Simulation summary

cubic CaF2 [No. 225] / PBE / energy of formation -3.93 eV/atom; vs expt.: formation enthalpy -1221 kJ/mol (powder, 298 K, precipitation calorimetry)
InAs, (10-10) thin film, about 8 Å thick / PBE / lattice constant a 4.367 Å / lattice constant b 7.173 Å / mean distance to the nearest neighbour 2.634 Å / height between the outermost atoms 5.695 Å